Ba5Gd8Co4O21 (I4/m): theory against experiment

Volume. Experiment gives 14.65 Å³/atom (298 K, diffraction). Calculations give 14.65 Å³/atom with r2SCAN+U.